Simulation summary

| Crystal | Space group | Case | experiment | Theory | Remark | Result |
|---|---|---|---|---|---|---|
| Ta2WMo2 | C2/m | (100) surface, 6.5 Å film | - | DFT-PBE | - | work function φ 4.03 eV |
| 3R-tungsten disulfide | R3m, no. 160 | - | smallest direct gap 2.06 eV (3R, 77 K, A exciton transition energy, exciton binding not added) | PBE0@PBE | - | calculated minimum vertical band gap 3.089 eV |
| GeAsSe | Pnna, no. 52 | two-dimensional structure, 3 layers | - | DFT-HSE06 | - | EA 3.74 eV |
| hcp osmium | - | under +1.5% of biaxial strain in the (0001) plane | - | WC | - | density of states N(E) averaged over approximately EF ± 0.4 eV 0.608 states/eV per atom |
| WRuO4 | Cmmm | - | - | DFT-r2SCAN | - | density of states N(E) averaged over approximately EF ± 0.4 eV 0.421 states/eV per atom |
| LaRu2P2 (lanthanum ruthenium phosphide) | I4/mmm, no. 139 | (101) slab, 3.8 Å film | - | DFT-PBEsol | - | density of states N(E) averaged over approximately EF ± 0.2 eV 1.189 states/eV per atom |
| RuIrO4 | P-421m | (100) surface, 6.7 Å film | - | DFT-PBEsol | - | density of states N(E) averaged over approximately EF ± 0.2 eV 0.794 states/eV per atom |
| wurtzite zinc selenide | P63mc, no. 186 | substitutional chlorine impurity at the selenium site, 1 in 18 | - | DFT-PBEsol | - | substitution energy E_sub 1.14 eV |
| Ga3Al3P2As4 | P3m1 | Si substituting for Ga (site 1 of 3), 1 in 9 | - | DFT-PBEsol | doubtful | substitution energy E_sub 1.19 eV |
| YScO3 | R3c | (11-20) surface, 11.1 Å film | - | DFT-PBEsol | - | average nearest-neighbour interatomic distance 2.080 Å; film thickness (nucleus to nucleus) 9.855 Å; smallest interatomic separation 1.993 Å |
| cotunnite-type strontium hydride | Pnma, no. 62 | neutral interstitial lithium, 24-atom cell, H-rich | - | DFT-PBEsol | doubtful: it includes the strain energy of another functional's geometry | defect formation enthalpy ΔHf 1.48 eV |
| ordered PtGe0.5Si0.5(010) surface | P21/m, no. 11 | 7.3 Å film | - | optB88-vdW | doubtful: it includes the strain energy of another functional's geometry | γ_surf 1.38 J m⁻² |
| intermetallic Ag2CuAl | Cm, no. 8 | - | - | DFT (LDA) | doubtful: it includes the strain energy of another functional's geometry | E_f -0.07 eV atom⁻¹ |
| Hf2Ti3NbN6 (hafnium titanium niobium nitride) | C2/m, no. 12 | substitutional carbon impurity at the nitrogen site (next to 3 Hf and 3 Ti), 8.33% C | - | DFT-r2SCAN | doubtful: the cells may differ in a second way, such as a distortion that only some of them made, so their differences needn't come from the stated change | density of states N(E) averaged over approximately EF ± 0.4 eV 0.373 states/eV per atom |
| LuCuNI(11-20) surface | P3m1, no. 156 | 7.4 Å film | - | DFT-PBEsol | - | average nearest-neighbour interatomic distance 2.121 Å; film thickness (nucleus to nucleus) 6.860 Å; smallest interatomic separation 1.806 Å |
| ZrNbCN | R3m, no. 160 | - | - | DFT-PBEsol | - | average volume per atom 11.5 A^3/atom |
| 1T-NiTe2 | P-3m1 | (11-20) surface, 9.6 Å film | - | DFT-PBEsol | - | density of states N(E) averaged over approximately EF ± 0.2 eV 0.572 states/eV per atom |
| SbSI | Pnma | Cl substituting for S, 1 in 8 | - | PBE+D3(BJ) | doubtful: the moment doesn't fit the electron count, so bands are partly filled on this k-mesh | M_tot per cell 0.655 μB; maximum site-projected spin moment 0.162 μB |
| antiferrodistortive strontium titanate(100) surface | - | 5.6 Å film | SrTiO3 (cubic perovskite, Pm-3m): ionisation energy 7.5 eV ((001) face, photoelectron spectroscopy) | DFT-PBE | - | ionization potential (IP) 5.45 eV |
| ordered Mg0.5Zn0.5Br2 | P2/m, no. 10 | two-dimensional structure, 1 layer | - | PBE+D3(BJ) | - | calculated E_gap 3.53 eV |
| ordered Ga1.5Al0.5O3 | R3, no. 146 | - | - | TPSS | - | average volume per atom 9.6 A^3/atom |
| ordered Cd0.5Zn0.5S0.5Se0.5(11-20) surface | P3m1, no. 156 | 4.1 Å film | - | DFT-PBE | - | γ_surf 0.23 J m⁻² |
| intermetallic TaNi3(001) surface | Pmmn, no. 59 | 4.5 Å film | - | DFT-PBEsol | - | density of states N(E) averaged over approximately EF ± 0.2 eV 0.792 states/eV per atom |
| MgZn2O3 (magnesium zinc oxide) | P21, no. 4 | neutral oxygen vacancy (next to 3 Mg and 1 Zn), 24-atom cell, from the pure elements | - | DFT-PBE | - | defect formation enthalpy ΔHf 5.33 eV |